DFT results

PET-MAD-S 1.6 (machine-learned potential) run on monoclinic As1 In8 P6 Sb1 (space group Cm) finished: volume per atom = 27.1 A^3/atom
PBE+D3(BJ) run on rhombohedral Al1 B5 N6 (space group R32), +1.6% uniaxial strain parallel to [11-20] finished: volume per atom = 9.6 A^3/atom
MACE-MPA-0 (machine-learned potential) run on hexagonal titanium monocarbide (space group P63/mmc) finished: volume per atom = 10.6 A^3/atom [lab value: TiC (Fm-3m): volume = 10.13 Å³/atom (diffraction)]
EAM (force field) run on PtCuAl4 (space group Cmmm), at 12 GPa finished: volume per atom = 15.4 A^3/atom
MEAM (force field) run on hcp magnesium metal, under 4 GPa finished: volume per atom = 21.2 A^3/atom [lab value: Mg (P63/mmc) at ambient pressure: volume = 23.24 Å³/atom (diffraction)]
SCAN run on YScInN3 (space group I4mm), -1% biaxial strain in the (100) plane finished: volume per atom = 12.8 A^3/atom
PBE+D3(BJ) run on rock-salt tin monophosphide finished: volume per atom = 21.4 A^3/atom
DFT (PBEsol) run on orthorhombic Al1 In1 P2 (space group Ima2) finished: volume per atom = 22.8 A^3/atom
DFT (PBE) run on tetragonal C2 Nb1 Ta1 (space group P4/mmm) finished: volume per atom = 11.2 A^3/atom
SevenNet-0 (machine-learned potential) run on orthorhombic Hf1 O4 V1 (space group Pmc21) finished: volume per atom = 18.8 A^3/atom
DFT (r2SCAN) run on monoclinic cadmium diphosphide (space group P21/c) finished: volume per atom = 23.5 A^3/atom [lab value: CdP2 (Pna21): volume = 23.07 Å³/atom (diffraction)]
DFT (r2SCAN) run on trigonal C4 Si3 Ta1 (space group P3m1), -1.5% uniaxial strain parallel to [11-20] finished: volume per atom = 11.2 A^3/atom